Cs2AlH5 (P4/mmm, #123) by B3LYP → calculated VBM–CBM gap 3.6 eV
GaGeSe (R-3m, #166) by an optimally tuned hybrid with spin-orbit coupling → calculated VBM–CBM gap 1.1 eV
GeBrCl (Pm, #6) by optB86b-vdW → calculated VBM–CBM gap 1.6 eV
anglesite (PbSO4) (Pnma, #62) by HSE06 → calculated VBM–CBM gap 5.6 eV
ZrRu2Be (Fm-3m, #225) by LDA → calculated VBM–CBM gap 0.0 eV
Cs4HgP2 (R-3m) by DD-r2SCANH with spin-orbit coupling → calculated VBM–CBM gap 2.0 eV
CdSc2Se4 (Fd-3m, #227) by r2SCAN+rVV10 → calculated VBM–CBM gap 0.9 eV
LaPS (Pnma, #62) by r2SCAN+rVV10 → calculated VBM–CBM gap 0.0 eV
MgCuGa (Pnma, #62) by r2SCAN+rVV10 → calculated VBM–CBM gap 0.0 eV
RaAc2Sn3O10 (P4/mmm, #123) by HSE06 → calculated VBM–CBM gap 3.6 eV
RbN3 (C2/m) by HSE06 → calculated VBM–CBM gap 5.4 eV
orthorhombic InS by HSE06 → calculated VBM–CBM gap 1.8 eV; vs experiment: band gap 1.9 eV (single crystal, 300 K, optical measurements)
cubic TlI by G0W0 with spin-orbit coupling → calculated VBM–CBM gap 2.0 eV; vs experiment: TlI (Cmcm): band gap 2.8 eV
monoclinic As2Se3 by HSE06 → calculated VBM–CBM gap 2.0 eV; vs experiment: optical gap 2.0 eV (monoclinic, single crystal, 10 K, direct-transition fit to absorption edge)
MnZn2As2 (P-3m1, #164) by HSE06 → calculated VBM–CBM gap 0.5 eV
CuFeS2 (I-42d) by HSE06 → calculated VBM–CBM gap 1.6 eV; vs experiment: band gap 0.53 eV
Si2SeCl2 (Cmcm, #63) by HSE06 → calculated VBM–CBM gap 1.3 eV
Cs2TeO3 (P-3, #147) by G0W0 with spin-orbit coupling → calculated VBM–CBM gap 6.0 eV
SrCd2Sb2 (P-3m1, #164) by r2SCAN+rVV10 → calculated VBM–CBM gap 0.4 eV
TlInCl2 (Amm2) by DD-RSH-CAM with spin-orbit coupling → calculated VBM–CBM gap 2.1 eV
ZnCl2 (P4_2/nmc, #137) by HSE06 → calculated VBM–CBM gap 5.3 eV
Li2NiGa (F-43m, #216) by r²SCAN → calculated VBM–CBM gap 0.0 eV
CaIrO3 (Cmcm, #63) by r²SCAN → calculated VBM–CBM gap 0.0 eV; vs experiment: band gap 0.34 eV (post-perovskite, resistivity)
PtGeO4 (P2/m, #10) by GW (G0W0 from r2SCAN) → calculated VBM–CBM gap 0.7 eV